{"compound": "RuNbO4 (0 1 0)", "space_group": "Cmmm, #65", "method": "r2SCAN", "E_vac − EF [eV]": 5.09}
{"compound": "AgMg2InSe4", "space_group": "Pmn21", "system": "(120) surface", "method": "r2SCAN", "surface formation energy [J/m^2]": 0.41}
{"compound": "CuHg2AlSe4", "space_group": "I-4, #82", "method": "the study of doping limits (r²SCAN, against HSE06's band edges)", "E_pin(p-type) − E_VBM [eV]": 0.25, "n-type doping limit below the conduction band minimum [eV]": -0.15}
{"compound": "CsSmZnTe3", "space_group": "Cmcm", "system": "(041) surface", "method": "r²SCAN+rVV10", "surface formation energy [J/m^2]": 0.39}
{"compound": "DyNiGa2", "space_group": "Cmcm", "system": "(021) surface, no spin", "method": "r2SCAN", "E_vac − EF [eV]": 3.62}
{"compound": "SrAu2GeSe4", "space_group": "C222_1, #20", "method": "r²SCAN+rVV10", "bulk modulus B0 [GPa]": 37}
{"compound": "Na3ZrTaSi3O12", "space_group": "Cc, #9", "method": "r2SCAN", "electronic contribution to the dielectric constant from r2SCAN": 3.00}
{"compound": "MnFeSi2", "space_group": "P21", "system": "(021) surface", "method": "r2SCAN", "surface formation energy [J/m^2]": 1.91}
{"compound": "SrMgGa4", "space_group": "P-6m2", "method": "r2SCAN", "average volume per atom [A^3/atom]": 21.1}
{"compound": "HfSe5", "space_group": "Cmcm, #63", "method": "HSE06", "net magnetic moment μ [μ_B/atom]": 0.00}
{"compound": "L12 TaCo3", "space_group": "Pm-3m", "method": "the RPA on formation and cohesion (on r²SCAN's orbitals)", "cohesive energy in the random-phase approximation [eV atom⁻¹]": 5.30}
{"compound": "Hf3ZrO8", "space_group": "P-1", "method": "a fit to the RPA's screening (on r²SCAN's bands)", "inverse screening length [Å⁻¹]": 1.47}
{"compound": "Cd2ZnSe3", "space_group": "Imm2", "method": "r²SCANh", "calculated band-gap energy [eV]": 1.75, "lab value": "Cd2ZnSe3 (alloy, P63mc): band gap 1.99 eV (295 K, photoluminescence)"}
{"compound": "V2CdC", "space_group": "P63/mmc", "system": "neutral C vacancy", "method": "r2SCAN", "change in total supercell magnetisation on introducing a vacancy [Bohr magnetons]": -1.38}
{"compound": "Ca2Ga2O2Se3", "space_group": "Pnma", "method": "r2SCAN", "ΔEf [eV atom⁻¹]": -1.70}
{"compound": "AgZnGaTe3", "space_group": "C2221", "system": "(011) surface", "method": "r2SCAN", "surface formation energy [J/m^2]": 0.29}